PbSn3S4 (R-3m); GGA-PBE; crystallographic density Dx 5.621 g/cm³; mean nearest-neighbour (NN) spacing 2.935 Å; a-axis lattice constant 4.164 Å; c 40.81 Å; mean distance between the lead site and the 6 closest atoms 2.993 Å
NaNbO3 (R3m), +1.6% biaxial strain in the (0001) plane; GW (G0W0 from PBEsol); calculated minimum vertical band gap 5.008 eV; vs experimental value: unstrained NaNbO3 (Pbcm): smallest direct gap = 4.45 eV (295 K, spectroscopic ellipsometry)
ScN (P-6m2); GGA-PBE; structural energy difference relative to the P63/mmc form 413.9 meV per atom
ordered Sn0.5Ge0.25Si0.25O2 (Cmmm); MACE-MPA-0 (machine-learned potential); Hill shear modulus 116.3 GPa; VRH-averaged elastic modulus E 293.7 GPa; Voigt-Reuss-Hill Poisson ratio ν_VRH 0.263; polycrystalline longitudinal sound velocity 7.722 km/s; transverse elastic wave velocity in the polycrystal 4.381 km/s; Debye temperature from elastic wave velocities 659.3 K
CoGe3 (P4_2/mnm); GGA-PBE; formation energy per atom 0.10 eV/atom
Mg2ZnO3 (P-3m1), -1.5% axial strain in the [0001] direction; PET-OMat-S (machine-learned potential); elastic strain energy 1.972 meV per atom; uniaxial stress (tension positive) -4.223 GPa
zirconium diselenide (Fm-3m); GGA-PBE; atomic volume 24.0 Å³/atom
zirconium carbide (R-3m); AM05; atomic volume 16.6 Å³/atom; vs experimental value: ZrC (Fm-3m): volume = 12.98 Å³/atom (298 K, diffraction)
MnMoO3F2 (Cmcm); r²SCAN; calculated k-mesh bandgap (can be wider than the actual bandgap, values under 0.1 eV given as 0) 1.74 eV
SrMg2CO (P3m1), -0.8% biaxial strain in the (10-10) plane; GGA-PBEsol; elastic strain energy 0.910 meV per atom; direction-averaged in-plane stress σip (positive for tension) -1.129 GPa
Nb2CN (P-3m1), +2% biaxial strain in the (0001) plane; LAK; atomic volume 11.5 Å³/atom
ordered Cd0.5Zn0.5S0.5Se0.5 (Pmm2), +1.5% isotropic strain within the (100) plane; MACE-MPA-0 (machine-learned potential) (remark: without LO-TO splitting); ω_max(Γ) 245 cm⁻¹
Sr2TiZrO6 (P4/mmm); GGA-PBE (remark: doubtful); average electron effective mass 0.70 m_0
tantalum diarsenide (C2/m); PET-OMAD-S (machine-learned potential); formation energy per atom -0.52 eV/atom
Fe2PI (P-6m2); PW91; calculated energy gap 0.00 eV
TiVP2 (Imm2); r²SCAN; atomic volume 14.4 Å³/atom